Computed values

1. spinel MgRh₂O₄: revPBE volume per atom 11.8 Å³ per atom; vs lab value: volume 11.08 Å³/atom (diffraction)
2. TiSi₂O₆ (space group No. 5), ε_biax = +1% in the (100) plane: HSE06+D3(BJ)-ATM theoretical band-gap energy 6.08 eV